First-principles data

| Formula | Space group | Case | observed | Method | Remark | Result |
|---|---|---|---|---|---|---|
| Na2NiO2 | R-3m | - | - | DFT (PBEsol) | without LO-TO splitting | highest zone-center phonon frequency 440 cm⁻¹ |
| RbRhTe2 | R-3m | - | - | hybrid DFT (HSE06) | - | calculated band gap 1.05 eV |
| WTaC2 | Pmm2 | - | - | HISS | - | lowest optical phonon at the zone centre (negative if imaginary) 149.1 cm⁻¹ |
| c-TiS2 | - | - | TiS2 (C2/m): volume 39.12 Å³/atom (diffraction) | vdW-DF2 | - | volume 21.1 Å³ per atom |
| LaNiZnGe | R3m | - | - | PET-OMat-S (machine-learned potential) | without LO-TO splitting | highest zone-center phonon frequency 222 cm⁻¹ |
| Sr3SiO | Imma | - | - | r2SCAN+D3(BJ) | - | hole mass (harmonic mean over directions) 0.129 m_e |
| TiV4AlC2 | P-6m2 | - | - | DFT (r2SCAN) | - | formation energy -0.50 eV per atom |
| ordered WSe1.25Te0.75 | P3m1 | - | - | optB86b-vdW | - | mean electron effective mass 0.49 electron masses |
| CuAl3As2Se2 | P-4m2 | - | - | DFT (PBEsol) | doubtful | static dielectric constant 11.0 |
| TaZr2Te6 | P-3m1 | - | - | HISS+SOC | - | density of states within about 0.2 eV of the Fermi level 0.332 states/eV per atom |
| NaAu2PSe4 | I222 | P = 1.5 GPa | - | hybrid DFT (HSE06) | - | calculated smallest direct gap 1.761 eV |
| LaPtGa3 | I4mm | - | - | PET-OMAD-S (machine-learned potential) | - | volume 19.5 Å³ per atom |
| AcTlTe2 | R-3m | - | - | PET-MAD-S 1.6 (machine-learned potential) | - | volume 40.7 Å³ per atom |
| ordered HgBr0.75Cl0.75I0.5 | Fmm2 | - | - | rVV10 | doubtful | hole mass (harmonic mean over directions) 0.577 m_e |
| ordered Ga0.4Sc0.6N | R3m | - | - | rMS-RPBEl | - | calculated band gap 2.10 eV |
| Zr2VMo | Fm-3m | - | - | AM05+SOC | not the ground state | net magnetic moment 0.73 μB per atom |
| SnPbGe2Si8 | P1 | +2.4% (010) biaxial strain, out-of-plane dimension fixed | - | MN15 | - | calculated band gap 1.72 eV |
| InGa2Al3As6 | P3m1 | +4.5% biaxial strain in the (0001) plane | - | DFT (r2SCAN) | - | volume 25.5 Å³ per atom |
| ordered SrAs0.25P2.75 | P1 | - | - | r2SCAN+D4+SOC | - | volume 23.5 Å³ per atom |
| BaAu2PbTe4 | I222 | - | - | hybrid DFT (HSE06) | - | lowest optical phonon at the zone centre (negative if imaginary) 20.92 cm⁻¹ |
| Cu3InC | Pm-3m | - | - | SevenNet-l3i5 (machine-learned potential) | - | shear modulus (Hill average) 17.83 GPa; Young's modulus (Hill average) 51.30 GPa; elastic constant C11 215.6 GPa; elastic constant C12 100.8 GPa; elastic constant C44 5.88 GPa; Poisson's ratio (Hill average) 0.439 |
| In2STeSe | Cc | - | - | r2SCAN-L | - | volume 31.5 Å³ per atom |
| RbAu2PS4 | I222 | - | - | r2SCAN-L | - | hole mass (harmonic mean over directions) 0.720 m_e |
| ordered Mg0.25Cd0.5Hg0.25S | Pm | - | - | SevenNet-0 (machine-learned potential) | - | formation energy -0.70 eV per atom |